As measured, La3Te4 (I-43d) has a volume of 31.79 Å³/atom (diffraction). Th3P4-type La3Te4 was studied in r2SCAN, at 300 K with vibrations, where its mean atomic volume at T = 300 K (r²SCAN, lattice vibrations included) equals 33.28 Å³/atom.
Within r2SCAN, at 300 K with vibrations, ordered CaZr0.5Ti0.5SiO5 (P-1) is found to have a mean atomic volume at T = 300 K (r²SCAN, lattice vibrations included) of 12.24 Å³/atom.